Computed values

r2SCAN gives FeMnNi3 (No. 63) (at a pressure of 2.5 GPa) a unit-cell parameter a of 3.325 Å, a b-axis lattice constant of 18.52 Å, a c-axis length of 3.703 Å, a calculated density of 8.355 g cm⁻³, an avg. NN distance rNN of 2.439 Å and a minimum first-shell coordination distance d_min of Mn of 2.488 Å.
SCAN predicts that Ti4RuAu (No. 123) has an average volume per atom of 15.9 Å3/atom.
PBEsol gives GaBiO2 (No. 12) a ⟨d⟩ from the O site to its 4 NNs of 2.144 Å.
r2SCAN predicts that NaLiAgF6 (No. 163) (remark: doubtful: the average over energy may be far from the value at the Fermi level itself, and can even change the other way) has a mean density of states in a window of roughly ±0.4 eV centred on EF of 0.612 states/eV per atom.
WC predicts that CsKH2Cl4 (No. 97) has a calculated Eg^dir of 5.322 eV.
BEEF-vdW gives La2Ir3CdSi4 (No. 115) (at a pressure of 1.5 GPa) a mean density of states in a window of roughly ±0.2 eV centred on EF of 0.611 states/eV per atom.
PBEsol+SOC predicts that Li5RhO4 (No. 12) has a mean density of states in a window of roughly ±0.2 eV centred on EF of 0.479 states/eV per atom, a largest on-site spin moment of 1.248 Bohr magnetons and a largest single-atom μ_orb (magnitude) of 0.194 Bohr magnetons.
r2SCAN predicts that Mo3MnSn2C2 (No. 156) has a net magnetization of 0.34 μB/atom.
r²SCAN+D3(BJ)-ATM gives C22H14N2 (P21/c) (at 1.5 GPa) an average volume per atom of 8.4 Å3/atom. When C22H14N2 (P21/c) at ambient pressure is measured, the volume is 9.59 Å³/atom (293 K, diffraction).
r²SCAN+rVV10 predicts that NiTe2 (No. 166) has a ΔHf of -0.19 eV/atom. As measured, NiTe2 (P-3m1) has a formation enthalpy of -21 kcal/mol, or -0.304 eV/atom (298 K).
r2SCAN gives Cu7Sn3 (No. 12) an average volume per atom of 14.9 Å3/atom.
HSE03 gives CuAu-ordered InGaP2 (No. 115) a calculated VBM–CBM gap of 1.61 eV. In the lab, InGaP2 (alloy, F-43m) shows a band gap of 1.9 eV (295 K).
PBEsol predicts that zinc blende CoN (-2% (110) biaxial strain) has an average volume per atom of 9.2 Å3/atom.
PET-OMAD-S (machine-learned potential) predicts that LaVS4 (No. 88) has a lowest zone-centre optic mode frequency (negative when imaginary) of 53.74 1/cm.
PBEsol+DMFT gives ZnRhSi2 (No. 129) a long-time d-shell moment in the paramagnet (maximum over sites) of 0.042 Bohr magnetons, a max. instantaneous d moment of 1.114 Bohr magnetons and a ratio of the quasiparticle effective mass to the band mass of 1.024.
r2SCAN gives AlSb (No. 63) (remark: doubtful: it relaxed to a cell whose proportions differ from the given one's by over 8%) a mean density of states in a window of roughly ±0.2 eV centred on EF of 0.378 states/eV per atom, a mean Fermi speed of 7.574 10⁵ m/s and a ΔE relative to Cm of -148.9 meV per atom.
r²SCAN+SOC predicts that SrCa3Pt2Pd (No. 166) (ordered R-3m structure with 25% unlike-atom pairs) (remark: doubtful: it includes the strain energy of another functional's geometry) has an E_rel (reference: R3m ordering, 50% unlike pairs) of 15.27 meV per atom.
MACE-MPA-0 (machine-learned potential) predicts that TaW5Ti (No. 42) has a bulk modulus of 279 GPa.
PET-MAD-S 1.6 (machine-learned potential) gives BaSbTe2F (No. 123) a ΔHf of -1.48 eV/atom.
r2SCAN predicts that La5KS8 (No. 82) has a calculated Eg^dir of 2.381 eV.
PBEsol gives GdAu2Mg (No. 225) (constrained to the GdAu2Li lattice) a net magnetization of 1.79 μB/atom.
AM05 predicts that Mg3Y3AgCuZn (No. 174) has a mean density of states in a window of roughly ±0.2 eV centred on EF of 0.885 states/eV per atom.
PBEsol predicts that V3WCo4Ge4 (No. 6) has a ΔHf of -0.31 eV/atom.
r2SCAN gives In3AlNAs3 (No. 156) (+2.4% equibiaxial strain in (0001), other strain components zero) an avg. NN distance rNN of 2.434 Å, a minimum first-shell coordination distance d_min of In of 2.173 Å and a first-shell In bond distance (max.) of 2.683 Å.